B1 potassium chloride was studied in DFT-r2SCAN, where its calculated maximum gap around the Fermi energy equals 5.837 eV and its calculated gap between the highest occupied and lowest unoccupied levels equals 5.837 eV. As measured, it has a band gap of 8.5 eV (rock-salt, approximate). Within DFT-HSE06, Al2PAs (P3m1) is found to have a calculated maximum gap around the Fermi energy of 2.320 eV and a calculated gap between the highest occupied and lowest unoccupied levels of 2.320 eV. Within DFT-r2SCAN, a neutral P vacancy (site 4 of 4) in In2GaAl3P6 (Cm) (36-atom cell) is found to have a calculated maximum gap around the Fermi energy of 1.024 eV and a calculated gap between the highest occupied and lowest unoccupied levels of 0.000 eV. Li$_2$TaNbO$_6$ (#146) was studied in DFT-PBE, where its calculated maximum gap around the Fermi energy equals 3.481 eV and its calculated gap between the highest occupied and lowest unoccupied levels equals 3.481 eV. Within DFT (LDA), Sb$_\text{Si}$ in ordered Ge$_{0.5}$Si$_{0.5}$O$_2$ (#65) (1 in every 4 substituted) is found to have a calculated maximum gap around the Fermi energy of 1.597 eV and a calculated gap between the highest occupied and lowest unoccupied levels of 0.000 eV. ordered MoS$_{1.5}$Se$_{0.5}$ (#156) was studied in SCAN, where its calculated maximum gap around the Fermi energy equals 0.887 eV and its calculated gap between the highest occupied and lowest unoccupied levels equals 0.887 eV. Experiment gives MoS1.5Se0.5 (alloy, P63/mmc) an optical gap of 1.79 eV (1 layer, photoluminescence). Rb substituting for Ba in Ba2ZrPbO6 (Fm-3m) (1 in 8) was studied in vdW-DF2, where its calculated maximum gap around the Fermi energy equals 2.189 eV and its calculated gap between the highest occupied and lowest unoccupied levels equals 0.000 eV. V$_\text{Li}^{0}$ (2-fold site) in alpha-lithium nitride (+1% biaxial strain in the (0001) plane, 32-atom supercell) was studied in DFT (LDA), where its calculated maximum gap around the Fermi energy equals 1.101 eV and its calculated gap between the highest occupied and lowest unoccupied levels equals 0.000 eV. When undoped Li3N (hexagonal alpha-Li3N, P6/mmm) is measured, the band gap is 2.18 eV (single crystal, optical measurement). Pt$_\text{Au}$ in gold(I) bromide (AuBr) (#138) (Pt doping level: 6.25%) was studied in rev-vdW-DF2, where its calculated maximum gap around the Fermi energy equals 0.952 eV and its calculated gap between the highest occupied and lowest unoccupied levels equals 0.000 eV. Within DFT-PBE, F$_\text{O}$ in titanium dioxide (TiO$_2$) (#152) (1 in every 18 substituted) is found to have a calculated maximum gap around the Fermi energy of 3.328 eV and a calculated gap between the highest occupied and lowest unoccupied levels of 0.000 eV. In the lab, undoped TiO2 (phase not stated) shows a band gap of 3.1 eV (298 K). Within HSE06@PBE, Al$_\text{In}$ in InGa$_3$Se$_2$S$_2$ (#156) (1 in every 4 substituted) is found to have a calculated maximum gap around the Fermi energy of 1.838 eV and a calculated gap between the highest occupied and lowest unoccupied levels of 1.838 eV. Within DFT-PBE, Si substituting for P (site 5 of 6) in β-RuP4 (P-1) (8.33% Si) is found to have a calculated maximum gap around the Fermi energy of 0.908 eV and a calculated gap between the highest occupied and lowest unoccupied levels of 0.000 eV. When undoped RuP4 (h, triclinic, P-1) is measured, the band gap is 0.64 eV (powder, 400 to 550 K, thermal gap, twice the resistivity activation energy, resistivity vs temperature). Within PBE0@PBE, Rb$_2$KAlF$_6$ (#225) is found to have a calculated maximum gap around the Fermi energy of 9.740 eV and a calculated gap between the highest occupied and lowest unoccupied levels of 9.740 eV. Zr$_3$Ge$_3$N$_8$ (#5) was studied in DFT-PBEsol, where its calculated maximum gap around the Fermi energy equals 1.513 eV and its calculated gap between the highest occupied and lowest unoccupied levels equals 1.513 eV. Ga$_\text{In}^{0}$ in In$_2$GaAlO$_6$ (#187) (30-atom simulation cell) was studied in HSE06@PBE, where its calculated maximum gap around the Fermi energy equals 3.345 eV and its calculated gap between the highest occupied and lowest unoccupied levels equals 3.345 eV. Within DFT-r2SCAN, Sb$_\text{Se}$ in Mg$_2$SnZn$_3$S$_3$Se$_3$ (#157) (1 in every 9 substituted) is found to have a calculated maximum gap around the Fermi energy of 0.233 eV and a calculated gap between the highest occupied and lowest unoccupied levels of 0.233 eV. Y$_\text{i}^{0}$ in Y$_2$ScInN$_4$ (#139) (32-atom simulation cell) was studied in DFT-PBE, where its calculated maximum gap around the Fermi energy equals 0.388 eV and its calculated gap between the highest occupied and lowest unoccupied levels equals 0.000 eV. Within DFT-PBEsol, Sc$_\text{Lu}^{0}$ in LuScNi$_2$Sb$_2$ (#160) (24-atom simulation cell) is found to have a calculated maximum gap around the Fermi energy of 0.229 eV and a calculated gap between the highest occupied and lowest unoccupied levels of 0.229 eV. Sb$_\text{Ge}$ in Ge$_2$SiN$_4$ (#122) (1 in every 8 substituted) was studied in MS2, where its calculated maximum gap around the Fermi energy equals 1.263 eV and its calculated gap between the highest occupied and lowest unoccupied levels equals 0.000 eV. B$_\text{Al}^{0}$ in AlBN$_2$ (#8) (32-atom simulation cell) was studied in MS2, where its calculated maximum gap around the Fermi energy equals 3.122 eV and its calculated gap between the highest occupied and lowest unoccupied levels equals 3.122 eV. LaYP2O8 (I-4m2) was studied in DFT-HSE06, where its calculated maximum gap around the Fermi energy equals 7.445 eV and its calculated gap between the highest occupied and lowest unoccupied levels equals 7.445 eV. Within DFT-PBEsol, a neutral Hf vacancy (site 1 of 2) in Hf3ZrO8 (I-42m) (24-atom cell) is found to have a calculated maximum gap around the Fermi energy of 3.580 eV and a calculated gap between the highest occupied and lowest unoccupied levels of 0.000 eV. Within LAK, P$_\text{Al}^{0}$ (next to 1 As and 3 Sb) in Al$_6$As$_2$PSb$_3$ (#157) (36-atom simulation cell) is found to have a calculated maximum gap around the Fermi energy of 0.292 eV and a calculated gap between the highest occupied and lowest unoccupied levels of 0.141 eV. Within revPBE+D3, B$_\text{C}$ (site 1 of 2) in 4H-silicon carbide (1 in every 16 substituted) is found to have a calculated maximum gap around the Fermi energy of 1.523 eV and a calculated gap between the highest occupied and lowest unoccupied levels of 0.000 eV. Measurements on undoped SiC (4H, P63mc) find a band gap of 3.2 eV (indirect).